{"compound": "AlBNP", "space_group": "P3m1", "system": "+1.6% (0001) biaxial strain", "method": "PBEsol", "V/N [Å3/atom]": 11.7}
{"compound": "cubic boron arsenide", "method": "GW (G0W0 from PBE)", "theoretical E_gap [eV]": 1.78, "expt.": "band gap 1.82 eV (cubic (zinc blende), single crystal, 300 K, UV-visible absorption)"}
{"compound": "ordered Rb0.75Na0.25Br", "space_group": "Pm-3m", "method": "LDA", "V/N [Å3/atom]": 34.7}
{"compound": "titanium diselenide", "space_group": "Pbcn", "method": "LDA", "remark": "doubtful: it includes the strain energy of another functional's geometry", "formation energy from the elements [eV per atom]": -1.04}
{"compound": "KYS2", "space_group": "R-3m", "method": "PW91", "V/N [Å3/atom]": 26.1, "expt.": "volume 25.54 Å³/atom (293 K, diffraction)"}
{"compound": "A7 antimony", "system": "external pressure of 2 GPa", "method": "PBEsol", "remark": "doubtful", "electronic density of states near the Fermi level (within about 0.2 eV) [states/eV per atom]": 0.092, "isotropically averaged Drude plasma energy [eV]": 2.955}
{"compound": "zinc-blende boron phosphide", "space_group": "F-43m", "method": "PBEsol", "remark": "without LO-TO splitting", "ω_max(Γ) [cm^-1]": 810, "expt.": "highest zone-centre phonon 794 cm⁻¹ (zinc blende, 300 K, Raman scattering)"}
{"compound": "PtZn", "space_group": "P4/mmm", "system": "on the lattice of NiZn", "method": "PBEsol", "mean nearest-neighbour distance [Å]": 2.481, "⟨d⟩ from the Pt site to its 12 NNs [Å]": 2.543}